Calculated properties

vdW-DF-cx predicts that wittichenite BiCu₃S₃ (remark: it relaxed far from the starting structure) has an average volume per atom of 18 Å³/atom. Experimentally, it has a volume of 19.26 Å³/atom (diffraction).

r2SCAN+D3 gives theta-Fe₄Al₁₃ an E_f of -0.2 eV per atom.

r2SCAN0 predicts that rock-salt CaO (Fm3̄m, No. 225) has a modulus of elasticity in shear (isotropic) of 85.6 GPa, an orientation-averaged Young's modulus of 208 GPa, an isotropic transverse contraction ratio of 0.216, an elastic stiffness constant C11 of 242 GPa, an elastic stiffness constant C12 of 62.4 GPa and an elastic stiffness constant C13 of 62.4 GPa. Measurements on it find a shear modulus of 81.12 GPa (rock salt, 298 K, Hill average of single-crystal constants, pulse ultrasonics), a Young's modulus of 181 GPa (polycrystal, 273 K), a Poisson's ratio of 0.21 (isotropic average of measured elastic constants), a C11 of 221.89 GPa (rock salt, 298 K, sound velocities) and a C12 of 62 GPa (200 K).

r2SCANh predicts that hcp Tc (P63/mmc) has a modulus of elasticity in shear (isotropic) of 132 GPa, an orientation-averaged Young's modulus of 350 GPa, an isotropic transverse contraction ratio of 0.326, an elastic stiffness constant C11 of 539 GPa, an elastic stiffness constant C12 of 267 GPa and an elastic stiffness constant C13 of 196 GPa. Experimentally, Tc (P63/mmc) has a shear modulus of 123 GPa (hcp, polycrystal, 298 K), a Young's modulus of 328 GPa (hcp, polycrystal, 78 K) and a Poisson's ratio of 0.316 (hcp, polycrystal, 78 K).

HSE06+D3 gives SrAuSi₃ (I4mm, No. 107) a θD of 354 K. Experimentally, it has a Debye temperature of 410 K (BaNiSn3 type, polycrystal, calorimetric, specific heat).

HSE06 gives RbAuI₃ (C2/m, No. 12) a calculated electronic band gap of 1.6 eV. When it is measured, the band gap is 1.11 eV (distorted double perovskite, monoclinic, powder absorption spectroscopy).

G0W0@PBE gives Bi12SiO20 (I23) (on the r2SCAN structure) a calculated minimum vertical gap between the valence and conduction bands of 3.92 eV.

revPBE+D3 gives Sr(NO3)2 (Pa-3) (remark: of the electrons alone, at long wavelengths) an optical index n of 1.58 and an optical anisotropy Δn of 0.000. In experiments on it, the refractive index is 1.5878 (cubic, at 589 nm).

r2SCANh predicts that Rh₂FeSn (I4/mmm, No. 139) has a lattice constant a of 4.145 Å and a lattice parameter c of 6.915 Å. As measured, Rh2FeSn (I4/mmm) has a = 4.15, c = 6.91 Å.

PBE+D3 gives diaspore (AlO(OH)) (Pnma) a bulk elastic modulus of 154 GPa. In experiments on AlO(OH) (Pnma), the bulk modulus is 145.3 GPa (ultrasonics by Haussühl).

B3LYP gives ZnB₁₂O₁₄(OH)₁₀ (P2₁/c, No. 14) a calculated electronic band gap of 8.0 eV.

RPBE gives Yb-211 (BaYb₂CuO₅) a total magnetic moment per atom of 0.1 μB/atom.

optB88-vdW predicts that Pb₅S₂I₆ (C2/m, No. 12) has a calculated electronic band gap of 1.8 eV. Experimentally, it has an optical gap of 2.0 eV (approximate value, reflection spectra).

rVV10 gives AlB2-type MgB₂ an elastic stiffness constant C33 of 265 GPa, an elastic stiffness constant C44 of 66.2 GPa and an elastic stiffness constant C66 of 182 GPa.

LAK predicts that cubic perovskite KMnF3 (Pm-3m) has an elastic stiffness constant C33 of 130 GPa, an elastic stiffness constant C44 of 25.6 GPa and an elastic stiffness constant C66 of 25.6 GPa. Experiment gives it a C44 of 25.6 GPa (perovskite, single crystal, 298 K, Brillouin light scattering).

G0W0@r2SCAN gives spinel CdIn₂O₄ (Fd3̄m, No. 227) (on the r2SCAN structure) a calculated minimum vertical gap between the valence and conduction bands of 2.84 eV.

PBE0 gives Lu₅Ge₃ (P6₃/mcm, No. 193) an E_f of -0.9 eV per atom. When it is measured, the formation enthalpy is -744.8 kJ/mol (298.15 K).

r2SCAN+D3 gives BiMg₂VO₆ (Pnma, No. 62) a lattice constant a of 12.149 Å, a b-axis lattice constant of 5.434 Å and a lattice parameter c of 7.881 Å.

HSE06+D3 gives alpha-Cd3P2 (P42/nmc) a calculated electronic band gap of 0.8 eV. In the lab, it shows a band gap of 0.55 eV (tetragonal).

revPBE+D3 predicts that Bi2Ga4O9 (Pbam) has a bulk elastic modulus of 90 GPa. Experimentally, it has a bulk modulus of 102 GPa (synchrotron powder XRD in diamond anvil cell).

vdW-DF2 gives 3C-SiC (F4̄3m, No. 216) a transverse optical phonon frequency at the Γ point of 749 1/cm. Measurements on SiC (F-43m) find a zone-centre TO phonon of 793 cm⁻¹ (3C (zincblende), inelastic X-ray scattering).

MS2 gives wulfenite (PbMoO4) (I41/a) a calculated electronic band gap of 2.8 eV.

LAK gives cubic GaSb an average volume per atom of 31 Å³/atom.

r2SCAN gives pyrophanite (MnTiO₃) (R3̄, No. 148) (remark: with HSE06's ε∞) a maximum phonon frequency at Γ with the non-analytical term correction of 770 1/cm.